{"compound": "wurtzite AlP", "space_group": "P6_3mc", "method": "HSE06 hybrid DFT", "calculated bandgap [eV]": 2.7, "measured": "AlP (phase not stated): band gap = 2.45 eV (approximate)"}
{"compound": "Na2BaMg(PO4)2", "space_group": "P-3m1", "method": "r2SCAN meta-GGA", "ρ_calc [g/cm3]": 3.87, "energy relative to competing phases [meV per atom]": 5, "cohesive energy [eV/atom]": 5.33}
{"compound": "three-coordinated nitrogen in 6-nm-thick HfO2 on top of 1.28-nm-thick SiO2", "method": "HSE06 trap levels in a multiphonon trap-assisted tunnelling and Tsu-Esaki device model", "log10 of the gate leakage current density in A/cm²": -6.27}
{"compound": "BaCa3Au4", "space_group": "P4/mmm", "system": "(001) surface", "method": "DFT (PBE)", "surface energy σ [J/m²]": 0.5}
{"compound": "SrBeSi2N4", "space_group": "P-62c", "method": "r2SCAN meta-GGA", "volume [Å³ per atom]": 12}
{"compound": "MgNi3B2", "space_group": "P6_222", "method": "r2SCAN meta-GGA", "ρ_calc [g/cm3]": 6.26, "energy relative to competing phases [meV per atom]": -118, "cohesive energy [eV/atom]": 5.07, "DOS at EF [per eV per atom]": 0.21}
{"compound": "La3Mg", "space_group": "Pm-3m", "system": "(100) surface", "method": "DFT (PBE)", "surface energy σ [J/m²]": 0.8}
{"compound": "Zn2TiO4", "space_group": "Imma", "method": "HSE06 hybrid DFT", "calculated bandgap [eV]": 3.2, "measured": "Zn2TiO4 (cubic inverse spinel, Fd-3m): optical gap = 3.44 eV (direct Tauc plot, phase assigned within multiphase powder, diffuse reflectance Tauc plot)"}
{"compound": "cubic GaN, doped with 10^18.74 cm⁻³ Mg and 10^18.68 cm⁻³ O, grown at 1400 °C with anion share 1", "method": "HSE (33% exact exchange)", "thermal ionisation energy of the acceptor [eV]": 0.351}
{"compound": "CuAlSiSe4", "space_group": "I-4", "method": "r²SCAN+rVV10", "ρ_calc [g/cm3]": 4.52, "energy relative to competing phases [meV per atom]": 1, "cohesive energy [eV/atom]": 3.99, "measured": "CuAlSiSe4 (tetragonal): density = 4.23 g/cm³"}
{"compound": "Si: silicon with 3 N and 1 Si added, in charge state +1, structure c219aa", "method": "r2SCAN meta-GGA", "energy referenced to the starting point [eV]": -0.75}
{"compound": "BaSrO2", "space_group": "P4/nmm", "method": "PET-OMat, on slabs that it relaxed and DFT didn't", "Wulff-averaged surface energy from slabs optimized solely with a machine-learned force field [J/m²]": 0.30, "area fraction of the dominant facet family in the Wulff shape (slabs relaxed by MLIP only) [%]": 45, "Wulff shape flatness (slabs relaxed with an MLIP only)": 1.6, "elongation ratio of the Wulff construction (ML-potential-relaxed slabs, no DFT relaxation)": 1, "sphericity Ψ of the Wulff construction from MLIP-relaxed slabs without DFT relaxation": 0.80}
{"compound": "BiCd2O2(PO4)", "space_group": "Pna2_1", "method": "r2SCAN meta-GGA", "volume [Å³ per atom]": 14}
{"compound": "HfTa", "space_group": "Cmme", "method": "r²SCAN+rVV10", "volume [Å³ per atom]": 20}
{"compound": "Li2SiO3", "space_group": "Cmc21", "method": "evGW0", "calculated bandgap [eV]": 9.3}
{"compound": "Mg3Ti2O5", "space_group": "R-3m", "method": "r²SCAN, from the elastic constants", "vL (polycrystal) [km/s]": 9.71, "polycrystalline transverse sound velocity [km/s]": 6.06, "Debye characteristic temperature from elastic data [K]": 944}
{"compound": "Pt5Si2", "space_group": "C2/c", "system": "(11-1) surface", "method": "r2SCAN meta-GGA", "surface energy σ [J/m²]": 1.5}
{"compound": "ordered CuI0.5Cl0.5", "space_group": "P4/nmm", "method": "r²SCAN+D4", "formation enthalpy [eV/atom]": -0.3}
{"compound": "β-Pd2As", "method": "r2SCAN meta-GGA", "magnetic moment per atom [Bohr magnetons per atom]": 0.0}
{"compound": "GaSb with 30% AlSb, doped with 10^19.38 cm⁻³ Zn, grown at 400 °C with anion share 1 and 10^−1 bar of hydrogen, annealed at 400 °C", "method": "VASP (PBEsol with hybrid band edges)", "remark": "in holes, at the solubility limit", "log10 of the doping limit in cm⁻³": 19.96}
{"compound": "K2Cu9S6", "space_group": "Amm2", "method": "r2SCAN meta-GGA", "volume [Å³ per atom]": 17}
{"compound": "Ba3Al2SiO8", "space_group": "P3m1", "method": "r2SCAN meta-GGA", "calculated bandgap [eV]": 5.2}
{"compound": "LaNi2ThN4", "space_group": "I-42m", "method": "r2SCAN meta-GGA", "volume [Å³ per atom]": 13}
{"compound": "Ac2AsTe", "space_group": "R-3m", "method": "DFT (PBEsol)", "calculated bandgap [eV]": 0.0}
{"compound": "LaNi4Cd", "space_group": "P6_3mc", "method": "r2SCAN meta-GGA", "maximum local magnetic moment [μ_B]": 0.50, "saturation magnetisation μ_0M_s [T]": 0.15, "spin polarization ratio at the Fermi energy (absolute value) [%]": 61, "energy advantage of parallel spin alignment over the best alternative arrangement [meV per magnetic atom]": 4}
{"compound": "UPtAl", "space_group": "P-62m", "method": "r2SCAN meta-GGA", "magnetic moment per atom [Bohr magnetons per atom]": 0.0, "measured": "saturation moment per atom = 0.46 μB (magnetisation along the easy c axis)"}
{"compound": "Ti contact on GaP(110) with 2 monolayers of Si in between", "method": "DFT (PBEsol)", "log10 of the midgap density of states [per eV and cm²]": 13.76, "W_sep [J/m²]": 2.89}
{"compound": "PbCdSnF6", "space_group": "Cmcm", "method": "r²SCAN+rVV10", "ρ_calc [g/cm3]": 6.34, "energy relative to competing phases [meV per atom]": 52, "cohesive energy [eV/atom]": 3.94}
{"compound": "tetragonal PtS", "method": "r²SCAN+rVV10", "magnetic moment per atom [Bohr magnetons per atom]": 0.0}
{"compound": "CsLi4Pb2Cl13", "space_group": "P-1", "method": "r²SCAN+rVV10", "magnetic moment per atom [Bohr magnetons per atom]": 0.0}
{"compound": "Au(100)|NiO|MgO at −0.5% strain", "method": "Our DFT code (PBE)", "E_vac − EF [eV]": 3.43, "E_order [meV]": 151, "film stress × thickness [N/m]": 1.90, "W_sep [J/m²]": 0.564}
{"compound": "Th3Pd4Cu4", "space_group": "Immm", "system": "(011) surface", "method": "r2SCAN meta-GGA", "remark": "on (011), nearest to Pd and Th", "r²SCAN co-adsorption energy of adjacent CH4 fragments [eV]": -0.31}